Calculated properties

NaFeTi₃O₈ (#8) was studied in PBE+U, where its lattice constant a equals 12.40 Å, its lattice constant b equals 3.842 Å, its lattice constant c equals 6.574 Å and its β of the conventional cell equals 107.5 °.
A 2D form of Ge₂SeTe (+1% in-plane uniaxial strain perpendicular to the shortest lattice vector) was studied in LDA+SOC, where its hole mass (harmonic mean over directions) equals 0.260 m_e.
Within PBEsol0, MoAsBr (R3m) (at 0.5 GPa) is found to have a calculated smallest direct gap of 2.091 eV.
SrCaPd₄As₄ (#12) was studied in PBEsol, where its density equals 7.460 g/cm³, its mean distance to the nearest neighbour equals 2.656 Å, its lattice constant a equals 11.04 Å, its lattice constant b equals 4.325 Å, its lattice constant c equals 8.645 Å and its β of the conventional cell equals 113.0 °.
β-MoSi2 (P6222) (+1.6% uniaxial strain along [1-100]) was studied in PET-OMAD-S (machine-learned potential) (remark: without LO-TO splitting), where its highest zone-center phonon frequency equals 405 cm⁻¹. When unstrained MoSi2 (I4/mmm) is measured, the highest zone-centre phonon is 440 cm⁻¹ (Raman scattering).
ErCo₄B (#191) was studied in PBE, where its lattice constant a equals 4.976 Å and its lattice constant c equals 6.812 Å. When ErCo4B (P6/mmm) is measured, a = 4.968 Å (CeCo4B type, 298 K).
Within PBEsol, CrMn₂Te₃ (#12) is found to have a volume of 21.0 Å³ per atom.
Within r2SCAN, LuScNi₄O₈ (#12) (remark: doubtful: it includes the strain energy of another functional's geometry) is found to have a formation energy of -1.93 eV per atom.
Within PBEsol, NaZn₂Ge₂ (#139) (-2% uniaxial strain parallel to [001]) is found to have a lattice constant a of 4.197 Å, a lattice constant c of 10.50 Å, a density of 5.370 g/cm³, a mean distance to the nearest neighbour of 2.622 Å, a shortest distance from Na to its first shell of neighbours of 3.206 Å and a longest distance from Na to its first shell of neighbours of 3.360 Å.
LiBaBi (P-62m) (-1% uniaxial strain along [0001]) was studied in PBE, where its energy relative to the unstrained cell equals 0.495 meV/atom and its uniaxial stress, positive in tension equals -0.435 GPa.
MgMn₃Se₄ (#115) was studied in SevenNet-0 (machine-learned potential), where its bulk modulus equals 51 GPa.
SnSiGe₂ (#156) (P3m1-type order, 33% pairs of dissimilar atoms) was studied in PBEsol, where its calculated band gap equals 0.00 eV.